First-principles data

When BaAgAs (P63/mmc) is calculated with HSE06+D3(BJ), the calculated direct gap E_g,dir is 0.647 eV.
We ran GGA-PBE on Ga2GeSiO7 (Cm) and found that its calculated direct gap E_g,dir is 3.074 eV.
We ran GGA-PBE on the (010) surface of SnGeO4 (Cmmm) (13.1 Å film) and found that its calculated direct gap E_g,dir is 0.905 eV.
We ran GGA-PBE on the (110) surface of AlN (F-43m) (18.6 Å film) and found that its calculated direct gap E_g,dir is 2.881 eV. When AlN (F-43m) is measured, the smallest direct gap is 5.93 eV (film, spectroscopic ellipsometry).
When a 2D sheet of 3R-moly disulfide (2 layers) is calculated with PBE+D3(BJ), the calculated direct gap E_g,dir is 1.703 eV.
When a (110) film of HgTe (about 12 Å thick, with S for the outermost Te) is calculated with HSE06@PBE, the calculated direct gap E_g,dir is 0.482 eV.
We ran LDA on a 2D sheet of Janus PtSSe (2 layers) and found that its calculated direct gap E_g,dir is 0.832 eV.
When the (11-20) surface of InAlAsSb (R3m) (4.4 Å film) is calculated with GGA-PBEsol, the calculated direct gap E_g,dir is 1.586 eV.
When GaAl2As3 (I-4m2) is calculated with LDA, the calculated direct gap E_g,dir is 1.127 eV.
We ran HSE on the (110) surface of c-boron monophosphide (8.0 Å film) and found that its calculated direct gap E_g,dir is 2.028 eV. Experiment gives BP (F-43m) a smallest direct gap of 4.25 eV (film, photo- and electroreflectance).
We ran r2SCAN+rVV10 on a 2D sheet of ε-indium(II) selenide (P-6m2) (1 layer) and found that its calculated direct gap E_g,dir is 2.104 eV. In the lab, InSe (P-6m2) shows an optical gap of 1.9 eV (film, 2 layers, 300 K, photoluminescence).
We ran HSE on a 2D sheet of Sn2Ge2SSe3 (Pm) (1 layer) and found that its calculated direct gap E_g,dir is 1.603 eV.
When ordered GaP0.2As0.8 (R3m) is calculated with optB88-vdW, the calculated direct gap E_g,dir is 0.528 eV. Measurements on GaP0.2As0.8 (alloy, F-43m) find a band gap of 1.62 eV (300 K).
We ran GGA-PBE on a (10-10) film of AlAs (about 14 Å thick, with Sb for the outermost As) and found that its calculated direct gap E_g,dir is 0.893 eV.
When the (001) surface of rock-salt LiCl (Fm-3m) (7.7 Å film) is calculated with LAK, the calculated direct gap E_g,dir is 6.768 eV. Measurements on bulk LiCl (Fm-3m) find a band gap of 9.4 eV.
We ran HSE06@PBE on the (110) surface of zincblende aluminum monophosphide (F-43m) (17.5 Å film) and found that its calculated direct gap E_g,dir is 2.326 eV. In the lab, bulk AlP (F-43m) shows a smallest direct gap of 3.62 eV (experimental value from Madelung's handbook).
We ran PBE0@PBE on the (11-20) surface of GeSi3 (P3m1) (5.8 Å film, hydrogen-capped) and found that its calculated direct gap E_g,dir is 3.778 eV.
When the (110) surface of chalcopyrite silver gallium disulfide (12.0 Å film) is calculated with PBE+D3(BJ), the calculated direct gap E_g,dir is 1.874 eV. Experiment gives bulk AgGaS2 (I-42d) a band gap of 2.64 eV (300 K, direct, absorption).
When rutile HfO2 (P42/mnm) is calculated with HSE06@PBE, the calculated direct gap E_g,dir is 5.684 eV. When HfO2 (monoclinic, P21/c) is measured, the smallest direct gap is 5.61 eV (powder, 300 K, diffuse reflectance).
We ran PBE+D3(BJ) on 1T-hafnium(IV) sulfide (P-3m1) and found that its calculated direct gap E_g,dir is 1.787 eV.
When the (110) surface of SrCaOsH6 (F-43m) (5.2 Å film) is calculated with HSE06@PBE, the calculated direct gap E_g,dir is 3.158 eV.
When 2H-zinc monosulfide is calculated with LDA, the calculated direct gap E_g,dir is 1.950 eV. In experiments on it, the band gap is 3.91 eV (2H, 2 K, gap at Gamma).
We ran vdW-DF-cx on a sheet of AlNbN2Br2 (Pm) (2 layers) and found that its calculated direct gap E_g,dir is 1.923 eV.
We ran HSE on the (11-20) surface of wurtzite indium mononitride (7.1 Å film) and found that its calculated direct gap E_g,dir is 1.412 eV. In the lab, bulk InN (P63mc) shows a band gap of 0.7 eV (photoluminescence).